DFT results

Formula, Space group, observed, Theory, Result
TiNbB2Cl2, No. 156, -, DFT (PBEsol), volume 14.4 Å³ per atom
BeIn2Te4, No. 121, -, r2SCAN+rVV10, density 5.51 g/cm³; energy above competing phases -5 meV/atom; cohesive energy 3.17 eV/atom
CsKNaCuSi4, Ama2, -, "a learned potential, harmonic, on a structure that the potential relaxed and DFT didn't", "lowest optical phonon at Γ (negative if imaginary) by a learned potential 41 cm⁻¹; highest phonon at Γ without the LO shift by a learned potential 484 cm⁻¹; lowest phonon among the waves that double the cell (negative if imaginary) by a learned potential 22 cm⁻¹; most imaginary phonon (negative, or 0 if there is none) by a learned potential 0 cm⁻¹; top of the phonon spectrum by a learned potential 486 cm⁻¹; mean phonon frequency by a learned potential 179 cm⁻¹"
BeC4O4, No. 82, -, r2SCAN meta-GGA, density 2.10 g/cm³; energy above competing phases 355 meV/atom; cohesive energy 6.09 eV/atom
RbNbS3, No. 186, -, HSE06 hybrid DFT, theoretical least direct gap 0.88 eV
orthorhombic germanium(II) sulfide, -, volume = 20.48 Å³/atom (diffraction), r2SCAN+rVV10, volume 21.1 Å³ per atom
AgYTe2, No. 113, -, DFT (PBE), volume 30.0 Å³ per atom
NaScSe2, R-3m, -, HSE06 hybrid DFT, theoretical band gap 2.18 eV
La2N, No. 166, -, isotropic Eliashberg theory in PBEsol, superconducting temperature by isotropic Eliashberg theory 1.2 K
Y2PSe, No. 123, -, r2SCAN meta-GGA, resistivity at 300 K of a square wire 8 nm wide in r2SCAN 29.8 μΩ cm; product of density and phonon-limited resistivity at 300 K 88.6 μΩ cm g/cm³
Na2AgSb, R3m, -, r2SCAN+rVV10, density 4.76 g/cm³; energy above competing phases 49 meV/atom; cohesive energy 2.43 eV/atom
Hg2AlSBr2, No. 2, -, r2SCAN+rVV10, theoretical band gap 1.62 eV
RbLu2O2F3, No. 65, -, "r2SCAN, of the electrons alone, at long wavelengths", refractive index 1.660; birefringence 0.165
Pd3Ga2Al3Si, No. 44, -, r2SCAN meta-GGA, volume 16.8 Å³ per atom
TiNbRe2, No. 225, -, r2SCAN meta-GGA, magnetic moment 0.00 μB per atom
Ba3Ge2S, No. 65, -, r2SCAN meta-GGA, formation energy -1.24 eV per atom
PtS2, P63mc, PtS2 (P-3m1): band gap = 0.95 eV (layer-type structure), r2SCAN+rVV10, theoretical band gap 1.09 eV
BaSrBiTaO6, No. 4, -, "a calculation of effective masses (r2SCAN on HSE06's structure, without spin-orbit coupling)", distance from the holes' edge to the other spin's 0.00 eV
Lu2IrBF2, No. 71, -, "a learned potential, which relaxed it where DFT didn't", "volume, as a learned potential alone relaxes it 14.72 Å³ per atom; formation energy, as a learned potential alone relaxes it -2.209 eV per atom; energy above rivals, as a learned potential alone relaxes it 236 meV per atom"
LiAl3, No. 139, -, r2SCAN meta-GGA, magnetic moment 0.00 μB per atom
NaCaP, No. 62, -, r2SCAN+rVV10, magnetic moment 0.00 μB per atom
SrS7O22, No. 1, -, "a learned potential, on a structure that the potential relaxed and DFT didn't", "volume by a learned potential, on a structure that it relaxed and DFT didn't 14.45 Å³ per atom; formation energy by a learned potential, on a structure that it relaxed and DFT didn't -1.483 eV per atom; energy above rivals by a learned potential, on a structure that it relaxed and DFT didn't 26 meV per atom"
Ir2ZnGe3, No. 224, -, r2SCAN meta-GGA, width of the hyperbolic range of photon energy 0.00 eV; least plasma energy over polarisations 4.84 eV; contrast of the reflectance between polarisations at 800 nm 0 points
NbNiP, No. 62, -, r2SCAN meta-GGA, share of sunlight that a flat surface absorbs 46 %; plasmonic quality −ε1/ε2 at 633 nm 0.00; reflectance at 633 nm 50 %; transmittance of daylight through a film 10 nm thick 23 %; contrast of the reflectance between polarisations at 633 nm 5 points; mean ε2 of the transitions between bands from 800 to 2500 nm 40.9
SrAlSiH, No. 156, -, r2SCAN meta-GGA, "largest coupling of a longitudinal thickness vibration 3.3 %; largest longitudinal piezoelectric strain coefficient 8.8 pC/N; largest longitudinal piezoelectric stress coefficient 0.62 C/m²; largest transverse coefficient e31,f of a clamped film 0.41 C/m²; largest longitudinal piezoelectric voltage coefficient 54.8 mV m/N; largest harvesting figure e31,f²/ε 1.1 GPa"
InSn2Cl5, No. 12, -, r2SCAN+rVV10, density 3.84 g/cm³; energy above competing phases 75 meV/atom; cohesive energy 3.13 eV/atom
Na7S2Cl3, No. 156, -, "r2SCAN, of the electrons alone, at long wavelengths", birefringence 0.015; refractive index 1.615
KBe2Br3Cl2, No. 5, -, DFT (PBEsol), magnetic moment 0.00 μB per atom
CuCd2I5, No. 63, -, r2SCAN+rVV10, formation energy -0.54 eV per atom
LiCa3NbN4, C2/c, -, r2SCAN meta-GGA, volume 16.4 Å³ per atom
Sc3OsC4, No. 71, -, "r2SCAN, for the best-conducting or the mean polarisation", energy of the lowest plasmon for the best-conducting or the mean polarisation 13.60 eV
phosphoric anhydride, No. 80, "P2O5 (Pnma): volume = 11.50 Å³/atom (233 K, diffraction); P4O10 (hexagonal, R3c): formation enthalpy = -2984 kJ/mol, or -2.2091 eV/atom (298 K)", "a learned potential, on a structure that the potential relaxed and DFT didn't", "volume by a learned potential, on a structure that it relaxed and DFT didn't 14.78 Å³ per atom; formation energy by a learned potential, on a structure that it relaxed and DFT didn't -2.224 eV per atom; energy above rivals by a learned potential, on a structure that it relaxed and DFT didn't 33 meV per atom"